{"formula": "ordered Ge0.2Si0.8", "sg": "I-4m2", "xc": "Tersoff (force field)", "remark": "without LO-TO splitting", "highest phonon wavenumber at q = 0 (without LO–TO splitting) [cm⁻¹]": 524}
{"formula": "ordered In0.5Ga0.5P0.5Sb0.5", "sg": "Pmm2", "case": "+3% axial strain along [100] at fixed cross-section", "xc": "DFT-HSE06", "remark": "without LO-TO splitting", "highest phonon wavenumber at q = 0 (without LO–TO splitting) [cm⁻¹]": 313}
{"formula": "HfTa2W3", "sg": "P-3m1", "xc": "PET-OMat-S (machine-learned potential)", "remark": "without LO-TO splitting", "highest phonon wavenumber at q = 0 (without LO–TO splitting) [cm⁻¹]": 182}
{"formula": "B4Fe", "sg": "Immm", "xc": "PET-OMat-S (machine-learned potential)", "remark": "without LO-TO splitting", "highest phonon wavenumber at q = 0 (without LO–TO splitting) [cm⁻¹]": 942}
{"formula": "AgCoP", "sg": "F-43m", "case": "keeping the RhCoP lattice", "xc": "DFT-PBEsol", "remark": "without LO-TO splitting", "highest phonon wavenumber at q = 0 (without LO–TO splitting) [cm⁻¹]": 389}
{"formula": "Nb2Pd3", "sg": "Immm", "xc": "SevenNet-0 (machine-learned potential)", "remark": "without LO-TO splitting", "highest phonon wavenumber at q = 0 (without LO–TO splitting) [cm⁻¹]": 173}
{"formula": "PbSSe4Zn4", "sg": "R3m", "xc": "MACE-MPA-0 (machine-learned potential)", "remark": "without LO-TO splitting", "highest phonon wavenumber at q = 0 (without LO–TO splitting) [cm⁻¹]": 281}
{"formula": "La3Rh2In3", "sg": "P-62m", "xc": "DFT-PBEsol", "remark": "without LO-TO splitting", "highest phonon wavenumber at q = 0 (without LO–TO splitting) [cm⁻¹]": 150}
{"formula": "beta-Ge2Mo", "case": "strained +4.5% in shear between [001] and [100]", "xc": "DFT-PBEsol", "remark": "without LO-TO splitting", "highest phonon wavenumber at q = 0 (without LO–TO splitting) [cm⁻¹]": 266}
{"formula": "As3In7P2Sb2", "sg": "R3m", "xc": "DFT-PBEsol", "remark": "without LO-TO splitting", "highest phonon wavenumber at q = 0 (without LO–TO splitting) [cm⁻¹]": 304}
{"formula": "ordered Sc0.5Al0.5N", "sg": "P4/mmm", "case": "+1.6% (001) biaxial strain, out-of-plane dimension fixed", "xc": "DFT-PBEsol", "remark": "without LO-TO splitting", "highest phonon wavenumber at q = 0 (without LO–TO splitting) [cm⁻¹]": 619}
{"formula": "BrI2Lu", "sg": "P21/m", "case": "biaxial ε∥ = +1.5%, (010) plane", "xc": "HSE06+D3(BJ)", "remark": "without LO-TO splitting", "highest phonon wavenumber at q = 0 (without LO–TO splitting) [cm⁻¹]": 167}
{"formula": "rhombohedral Bi2Te3", "sg": "R-3m", "case": "uniaxially strained by +3% along [11-20]", "xc": "r2SCAN+D3(BJ)", "remark": "without LO-TO splitting", "highest phonon wavenumber at q = 0 (without LO–TO splitting) [cm⁻¹]": 142, "experiment": "unstrained Bi2Te3 (R-3m): highest zone-centre phonon = 137.6 cm⁻¹ (4 K, Raman scattering)"}
{"formula": "La2S3", "sg": "R-3c", "xc": "DFT-PBEsol", "remark": "without LO-TO splitting", "highest phonon wavenumber at q = 0 (without LO–TO splitting) [cm⁻¹]": 292}
{"formula": "HfPtPdAu", "sg": "I-4m2", "xc": "DFT-PBEsol", "remark": "without LO-TO splitting", "highest phonon wavenumber at q = 0 (without LO–TO splitting) [cm⁻¹]": 170}
{"formula": "CoB", "sg": "Pnma", "case": "+3% biaxial strain in the (010) plane, other dimensions held", "xc": "MACE-MPA-0 (machine-learned potential)", "remark": "without LO-TO splitting", "highest phonon wavenumber at q = 0 (without LO–TO splitting) [cm⁻¹]": 631}
{"formula": "BaCu2P4", "sg": "I4/mmm", "xc": "DFT-PBEsol", "remark": "without LO-TO splitting", "highest phonon wavenumber at q = 0 (without LO–TO splitting) [cm⁻¹]": 480}
{"formula": "CHf2InZr", "sg": "P4/mmm", "xc": "DFT-HSE06", "remark": "without LO-TO splitting", "highest phonon wavenumber at q = 0 (without LO–TO splitting) [cm⁻¹]": 580}
{"formula": "Cd6PdPtSr2", "sg": "Amm2", "xc": "PET-OMAD-S (machine-learned potential)", "remark": "without LO-TO splitting", "highest phonon wavenumber at q = 0 (without LO–TO splitting) [cm⁻¹]": 175}
{"formula": "GeZr", "sg": "Cmcm", "case": "biaxial ε∥ = +3%, (001) plane", "xc": "DFT-r2SCAN", "remark": "without LO-TO splitting", "highest phonon wavenumber at q = 0 (without LO–TO splitting) [cm⁻¹]": 241}
{"formula": "SrIr2P2", "sg": "P3221", "xc": "DFT-r2SCAN", "remark": "without LO-TO splitting", "highest phonon wavenumber at q = 0 (without LO–TO splitting) [cm⁻¹]": 492}
{"formula": "Si", "sg": "Ia-3", "case": "uniaxially strained by -1.5% along [001]", "xc": "DFT-PBEsol", "remark": "doubtful: differences from other cells or methods may come from unequal k-meshes, smearings or other settings; without LO-TO splitting", "highest phonon wavenumber at q = 0 (without LO–TO splitting) [cm⁻¹]": 467, "experiment": "unstrained Si (diamond, Fd-3m): highest zone-centre phonon = 15.56 THz (Raman spectroscopy)"}
{"formula": "ordered Mg0.25Cd0.75O", "sg": "P-43m", "case": "uniaxially strained by +0.75% along [110]", "xc": "DFT-r2SCAN", "remark": "without LO-TO splitting", "highest phonon wavenumber at q = 0 (without LO–TO splitting) [cm⁻¹]": 503}
{"formula": "AsO6SbSr", "sg": "P312", "xc": "SevenNet-0 (machine-learned potential)", "remark": "without LO-TO splitting", "highest phonon wavenumber at q = 0 (without LO–TO splitting) [cm⁻¹]": 670}
{"formula": "ordered GaAs0.25Sb0.75", "sg": "P3m1", "xc": "DFT-PBEsol", "remark": "without LO-TO splitting", "highest phonon wavenumber at q = 0 (without LO–TO splitting) [cm⁻¹]": 246}
{"formula": "RhPt", "sg": "P4/mmm", "xc": "DFT-r2SCAN", "remark": "without LO-TO splitting", "highest phonon wavenumber at q = 0 (without LO–TO splitting) [cm⁻¹]": 218}
{"formula": "AuCl3CsK3", "sg": "Pm-3m", "case": "biaxial ε∥ = -3%, (111) plane", "xc": "DFT-PBEsol", "remark": "without LO-TO splitting", "highest phonon wavenumber at q = 0 (without LO–TO splitting) [cm⁻¹]": 164}
{"formula": "SrLa2S2H4", "sg": "I4/mmm", "xc": "DFT-r2SCAN", "remark": "without LO-TO splitting", "highest phonon wavenumber at q = 0 (without LO–TO splitting) [cm⁻¹]": 1058}
{"formula": "beta-Ga2O3", "case": "+2% (001) biaxial strain, out-of-plane dimension fixed", "xc": "DFT-r2SCAN", "remark": "without LO-TO splitting", "highest phonon wavenumber at q = 0 (without LO–TO splitting) [cm⁻¹]": 733, "experiment": "unstrained Ga2O3 (monoclinic beta, C2/m): highest zone-centre phonon = 766.9 cm⁻¹ (single crystal, 293 K, polarized micro-Raman)"}
{"formula": "ScNbP2", "sg": "R-3m", "xc": "DFT-r2SCAN", "remark": "without LO-TO splitting", "highest phonon wavenumber at q = 0 (without LO–TO splitting) [cm⁻¹]": 376}
{"formula": "Co2NbZr2", "sg": "Immm", "case": "biaxial ε∥ = +3.6%, (001) plane", "xc": "DFT-r2SCAN", "remark": "without LO-TO splitting", "highest phonon wavenumber at q = 0 (without LO–TO splitting) [cm⁻¹]": 214}
{"formula": "F6HHfNa", "sg": "P1", "xc": "DFT-HSE06", "remark": "without LO-TO splitting", "highest phonon wavenumber at q = 0 (without LO–TO splitting) [cm⁻¹]": 2216}